compound & space group & case & functional & atomic volume [Å^3/atom] & measured \\
\hline
TeO$_{2}$ & C2, No. 5 & at p = 1.5 GPa & PET-OMat-S (machine-learned potential) & 16 & TeO2 (P41212) at ambient pressure: volume = 14.66 Å³/atom (diffraction) \\
Cu$_{3}$Sc$_{3}$SiGe$_{2}$ & P-62m, No. 189 & - & HSE06 & 16 & - \\
ordered AlAs$_{0.5}$Sb$_{0.5}$ & P3m1, No. 156 & at p = 1.5 GPa & PET-OMAD-S (machine-learned potential) & 25 & - \\
CdCa$_{4}$As & P4/mmm, No. 123 & - & BEEF-vdW & 34 & - \\
Cu$_{2}$PdSc$_{2}$ & I4/mmm, No. 139 & - & PBEsol & 16 & - \\
MgLaCuP2 & P3m1 & - & r2SCAN & 21 & - \\
L12 Ir$_{3}$Ta & - & - & vdW-DF3-opt2 & 15 & volume = 14.67 Å³/atom (diffraction) \\
Sc3Sb2Se & Immm & -3.6% uniaxial strain along [100] & PET-OMAD-S (machine-learned potential) & 23 & - \\
monoclinic As$_{2}$Te$_{3}$ & - & -1% (001) biaxial strain & rVV10 & 30 & unstrained As2Te3 (C2/m): volume = 28.47 Å³/atom (diffraction) \\
Na$_{2}$GeN$_{2}$ & I4/mmm, No. 139 & - & HSE06 & 17 & - \\
In$_{2}$CuCa & Cmcm, No. 63 & at p = 1 GPa & HISS & 22 & In2CuCa (Cmcm) at ambient pressure: volume = 22.09 Å³/atom (diffraction) \\
TlRbCs$_{2}$Cl$_{4}$ & I4/mmm, No. 139 & -1% axial strain in the [001] direction & r2SCAN & 39 & - \\
Pb$_{2}$TlKCl$_{6}$ & R3, No. 146 & - & PET-MAD-S 1.6 (machine-learned potential) & 34 & - \\
InCdSbTe & R3m, No. 160 & - & PET-OMat-S (machine-learned potential) & 37 & - \\
ZnPd$_{2}$Au & P4/mmm, No. 123 & - & PET-OMAD-S (machine-learned potential) & 15 & - \\
RuNb$_{3}$Ti & R3m, No. 160 & - & PBEsol & 16 & - \\